Simulation summary

## ordered RuSi1.5Ge0.5 in Pn-3m
MACE-MPA-0 (machine-learned potential) results
volume: 16 Å³ per atom

## Mn3B4 in Immm, biaxially strained by +1% in the (010) plane
GGA-PBEsol results
volume: 8 Å³ per atom
expt.: unstrained Mn3B4 (Immm): volume = 8.24 Å³/atom (diffraction)

## CuAgSbO3 in Pc
r²SCAN results
volume: 13 Å³ per atom

## potassium hexachloroplatinate in P4/mnc
rSCAN results
volume: 26 Å³ per atom
expt.: K2PtCl6 (Fm-3m): volume = 24.95 Å³/atom (8 K, diffraction)

## Hf2RhAu3 in P4mm
optB86b-vdW results
volume: 18 Å³ per atom

## MgCu4P2 in R-3m
GGA-PBEsol results
volume: 13 Å³ per atom

## Al2GaS3 in C2/m
HSE06+D3 results
volume: 22 Å³ per atom

## molybdenum(III) oxide in R-3c
PET-MAD-S 1.6 (machine-learned potential) results
volume: 10 Å³ per atom

## LaMnNP in P4/nmm, biaxially strained by +3% in the (001) plane
GGA-PBEsol results
volume: 15 Å³ per atom

## Co5PtCu in I4mm
SevenNet-0 (machine-learned potential) results
volume: 12 Å³ per atom

## BaPdRhGe2 in F222, ordered I-4m2 structure
r²SCAN results
volume: 22 Å³ per atom

## KNbO3 in Pm-3m, +2% uniaxial strain along [001]
GGA-PBEsol results
volume: 13 Å³ per atom
expt.: unstrained KNbO3 (P4mm): volume = 12.98 Å³/atom (diffraction)

## KTlAu2I4 in I222
LC-ωPBE results
volume: 39 Å³ per atom

## C10H10Br2O2 in Cc, at 2 gigapascals
r²SCAN+D3(BJ) results
volume: 10 Å³ per atom
expt.: C10H10Br2O2 (Cc) at ambient pressure: volume = 11.84 Å³/atom (295 K, diffraction)

## cubic lanthanum aluminate
PET-OMat-S (machine-learned potential) results
volume: 11 Å³ per atom
expt.: volume = 11.11 Å³/atom (diffraction)

## Pb2SnSiAs4 in I-4
GGA-PBEsol results
volume: 26 Å³ per atom